First-principles data

HfNbB2 [Pmn21] by DFT-PBEsol → atomic volume 11.9 Å³/atom
HfSiO4 [Cmmm] by DFT-PBE → atomic volume 10.3 Å³/atom; vs experiment: HfSiO4 (I41/amd): volume 10.73 Å³/atom (diffraction)
SeMoO6 [P6/mmm] by PET-OMAD-S (machine-learned potential) → atomic volume 13.6 Å³/atom
ZrOs [Pm-3m] by rSCAN → atomic volume 17.5 Å³/atom; vs experiment: volume 17.37 Å³/atom (diffraction)